Simulation summary

HSE predicts that Ca3Mg6Sb2PAs3 [P31m] has a calculated VBM–CBM gap of 1.74 eV.
optB88-vdW predicts that CsRb3P2Br10 [Pmm2] has a calculated VBM–CBM gap of 2.39 eV.
r²SCAN gives Ruddlesden-Popper strontium orthostannate [I4/mmm] a calculated VBM–CBM gap of 3.53 eV. When Sr2SnO4 (Cmce) is measured, the optical gap is 4.6 eV (roughly, at an unstated temperature, by optical absorption).
vdW-DF3-opt2 predicts that AgCu2I4 [P-42m] (+2% biaxial strain in (110), no Poisson relaxation) has a calculated VBM–CBM gap of 0.00 eV.